ordered Ge0.5Si0.5O2 in Cmmm, no. 65, under uniaxial strain of +1% in the [100] direction; rigid-ion Morse (force field); volume 9 Å³/atom
CdZnGa4O8 in F-43m, no. 216; PBEsol; mean electron effective mass 0.21 m_e
SnReS4 in P-6m2; PBE+D3(BJ); density of states within about 0.2 eV of the Fermi level 0.381 states/eV per atom; shear modulus (Hill average) 13.40 GPa; Young's modulus (Hill average) 37.07 GPa; elastic constant C11 154.6 GPa; elastic constant C12 92.53 GPa; elastic constant C13 10.31 GPa
zinc-blende GaAs in F-43m, no. 216, +1.5% (001) biaxial strain; Tersoff (force field); lowest optical phonon at the zone centre (negative if imaginary) 337.2 cm⁻¹
BiSbSe3 in Cc, +1% biaxial strain in the (100) plane; revPBE; calculated smallest direct gap 1.031 eV
SiGe2N4 in I-42d, -1.5% biaxial strain in the (001) plane; PBEsol (remark: without LO-TO splitting); highest zone-center phonon frequency 904 cm-1
corundum-type In2O3 in R-3c, no. 167; PBE; lattice constant a 5.581 Å; lattice constant c 14.77 Å; density 6.945 g/cm³; mean distance to the nearest neighbour 2.158 Å; shortest distance from In to its first shell of neighbours 2.158 Å; longest distance from In to its first shell of neighbours 2.289 Å; vs measured: a = 5.483, c = 14.493 Å (powder XRD), density = 7.311 g/cm³ (hexagonal)
TlBiSSe in C2/m, no. 12; LDA; calculated band gap 0.3 eV; vs measured: TlBiSSe (trigonal layered, hexagonal setting, S/Se disordered, R-3m): band gap = 0.03 eV (2 K, infrared magneto-transmission)
ordered In0.5Ga0.5Se in P63mc, no. 186; rev-vdW-DF2; calculated band gap 0.3 eV
SiC in P3m1, no. 156; PBE; density 3.156 g/cm³; mean distance to the nearest neighbour 1.898 Å; lattice constant a 3.099 Å; lattice constant c 12.68 Å; shortest distance from Si to another atom 1.897 Å; vs measured: SiC (α, P63mc): density = 3.17 g/cm³ (ceramic, sintered with B and Al additions, about 99% dense)
CsLaCl4 in R-3m, no. 166, at 4.5 gigapascals; PBEsol; lattice constant a 4.853 Å; lattice constant c 25.14 Å; density 4.019 g/cm³; mean distance to the nearest neighbour 2.838 Å; shortest distance from Cs to its first shell of neighbours 3.181 Å; longest distance from Cs to its first shell of neighbours 3.444 Å
TiGe3O8 in Immm, no. 71; PBEsol; volume 10 Å³/atom